DFT results

Crystal  Space group  Case  Method  Remark  Formation energy [eV/atom]  experiment
TiMnI6  R3  2D sheet, 1 monolayer  rev-vdW-DF2  -  -0.85  -
MoTi3Si2C6  C2  -  r2SCAN  -  -0.07  -
IrPtSi2  P21/m  -  optB88-vdW  doubtful: it includes the strain energy of another functional's geometry  -0.63  -
HfZrSi2  P21/m  -  PET-OMat-S (machine-learned potential)  -  -0.88  -
Li4SiCPN3  Amm2  -  PBEsol  -  -0.36  -
Ga2TeSe  Cm  -  LDA  doubtful: it includes the strain energy of another functional's geometry  -0.42  -
Cd2SSe  R-3m  -  PBE  -  -0.48  -
Al2NP  R3m  -  PBE  -  -0.66  -
tetragonal yttrium oxychloride  P4/nmm  -  SevenNet-l3i5+D3(BJ) (machine-learned potential)  -  -3.20  formation enthalpy = -3.472 eV/atom (powder, 298 K, solution calorimetry in 4 N HCl)
B20 CoSi  P213  -  WC  doubtful: it includes the strain energy of another functional's geometry  -0.68  formation enthalpy = -95 kJ/mol (give or take 0.021, at 298 K, by Knudsen effusion mass spectrometry)
InGaAl2N4  Cm  -  SevenNet-0 (machine-learned potential)  -  -0.76  -
Sc2Te3  R-3m  -  PBE+D3(BJ)  -  -1.18  -
GaAlAg2As2I2  C2  -  PBEsol+D3  doubtful: it includes the strain energy of another functional's geometry  -0.22  -
Au4RbCs3  Im-3m  -  LDA  -  -0.17  -
CdMg2Ca2O5  Immm  -  MACE-MPA-0 (machine-learned potential)  -  -2.54  -
4H-tin disulfide  -  -  SevenNet-l3i5+D3(BJ) (machine-learned potential)  -  -0.54  SnS2 (P-3m1): formation enthalpy = -40 kcal/mol, or -0.578 eV/atom (298 K)
hexagonal manganese telluride  -  -  PBE  not the ground state  -0.09  formation enthalpy = -111.3 kJ/mol (NiAs type)
TiHfSi4  F222  -  optB88-vdW  doubtful: it includes the strain energy of another functional's geometry  -0.40  -
TiZrHf4N6  Cm  -  PBEsol  -  -1.96  -
Al5InGa2Te3Se5  Pm  -  MACE-MPA-0+D3(BJ) (machine-learned potential)  -  -0.49  -
NaBaIn2GaP4  P-42m  -  PET-MAD-S 1.6 (machine-learned potential)  -  -0.34  -
Al5Cu4Ni  Cm  -  PBEsol  doubtful: it includes the strain energy of another functional's geometry  -0.32  -
rutile germanium dioxide  P4_2/mnm  -  LDA  doubtful: it includes the strain energy of another functional's geometry  -1.90  formation enthalpy = -580.1 kJ/mol (298.15 K)
ZrHf3N4  Pm-3m  -  MS2  -  -1.86  -
Sc2In2AlGaN6  Cm  -  LDA  doubtful: it includes the strain energy of another functional's geometry  -1.09  -
InAlSc8La2N12  C2/m  -  PBEsol  -  -1.58  -
SnCuAg2  Pmmn  -  PBE  -  0.04  -
ZrHf2TiO8  P-1  -  MACE-MPA-0 (machine-learned potential)  -  -3.50  -
AlNaGe  P4/nmm  -  PET-MAD-S 1.6 (machine-learned potential)  -  -0.26  -
In2NP  R3m  -  PET-OMAD-S (machine-learned potential)  -  0.06  -
TiSc2SiO7  Cm  -  LAK  doubtful: it includes the strain energy of another functional's geometry  -3.55  -
tetragonal strontium hafnate  -  -  r2SCAN  -  -3.65  SrHfO3 (monoclinic): formation enthalpy = -1827 kJ/mol, or -3.787 eV/atom